crystal & space group & case & functional & remark & result & measured \\
\hline
Co$_2$Ni$_3$Si$_{10}$ & Immm & -3% uniaxial strain along [100] & DFT-PBEsol & doubtful: the average over energy may be far from the value at the Fermi level itself, and can even change the other way & mean density of states in a window of roughly ±0.4 eV centred on E$_F$ 0.166 states/eV per atom & - \\
hexagonal ReV$_{3}$S$_{4}$Se$_{4}$ & #187 & - & DFT (LDA) & - & mean density of states in a window of roughly ±0.4 eV centred on E$_F$ 0.638 states/eV per atom; spin polarization P close to the Fermi level -5.96 %; largest on-site spin moment 0.819 Bohr magnetons & - \\
In6N5P & P3m1 & +1.6% biaxial strain in the (0001) plane & DFT (LDA) & - & mean density of states in a window of roughly ±0.4 eV centred on E$_F$ 0.064 states/eV per atom & - \\
PdTe & P4$_2$/m & - & DFT-PBEsol & - & mean density of states in a window of roughly ±0.4 eV centred on E$_F$ 0.306 states/eV per atom & - \\
YCo$_3$ & R$\bar{3}$m & - & DFT (r2SCAN) & - & mean density of states in a window of roughly ±0.4 eV centred on E$_F$ 1.024 states/eV per atom; spin polarization P close to the Fermi level -65.80 %; largest on-site spin moment 1.678 Bohr magnetons & ordered moment = 0.8 μB (single crystal, for Co, polarised neutron diffraction) \\
NbTiO$_4$ & Pmn2$_1$ & - & DFT-PBE & doubtful & mean density of states in a window of roughly ±0.4 eV centred on E$_F$ 0.452 states/eV per atom & - \\
BaHf$_2$W$_2$S$_6$ & P4/mmm & - & rSCAN & - & mean density of states in a window of roughly ±0.4 eV centred on E$_F$ 0.247 states/eV per atom & - \\
La2ScTl9 & P-3m1 & on the lattice of La2ScIn9 & DFT-PBEsol & - & mean density of states in a window of roughly ±0.4 eV centred on E$_F$ 0.475 states/eV per atom & - \\
Ag$_9$InGeBi & P3m1 & - & AM05 & - & mean density of states in a window of roughly ±0.4 eV centred on E$_F$ 0.310 states/eV per atom & - \\
PbSi5C3Ge3 & P3m1 & - & rev-vdW-DF2 & - & mean density of states in a window of roughly ±0.4 eV centred on E$_F$ 0.270 states/eV per atom & - \\
PtNiSi$_2$ & Pm & - & DFT-PBE & - & mean density of states in a window of roughly ±0.4 eV centred on E$_F$ 0.288 states/eV per atom & - \\
Pt$_5$Ni$_3$Ge$_2$Si$_6$ & Pm & +2.4% uniaxial strain along [100], other dimensions held & DFT-PBE & - & mean density of states in a window of roughly ±0.4 eV centred on E$_F$ 0.285 states/eV per atom; E$_{strained}$ − E$_{unstrained}$ 5.733 meV atom⁻¹; uniaxial normal stress (compression negative) 5.220 GPa & - \\
LiCo$_6$N$_4$ & P$\bar{6}$m2 & - & WC & - & mean density of states in a window of roughly ±0.4 eV centred on E$_F$ 0.870 states/eV per atom; spin polarization P close to the Fermi level 0.98 %; largest on-site spin moment 0.686 Bohr magnetons & - \\
Zr4Cr3N7 & C2/m & - & DFT (LDA) & - & mean density of states in a window of roughly ±0.4 eV centred on E$_F$ 0.348 states/eV per atom; spin polarization P close to the Fermi level 7.27 %; largest on-site spin moment 2.825 Bohr magnetons & - \\
FeWN$_2$ & P$\bar{6}$m2 & - & DFT-PBEsol & - & mean density of states in a window of roughly ±0.4 eV centred on E$_F$ 0.555 states/eV per atom; largest on-site spin moment 2.392 Bohr magnetons & - \\
MoReS$_2$Te$_2$ & Imm2 & +1.2% biaxial strain in the (001) plane & DFT (r2SCAN) & - & mean density of states in a window of roughly ±0.4 eV centred on E$_F$ 0.422 states/eV per atom; E$_{strained}$ − E$_{unstrained}$ 1.668 meV atom⁻¹; ⟨σ$_∥$⟩ (tension positive) 0.935 GPa & - \\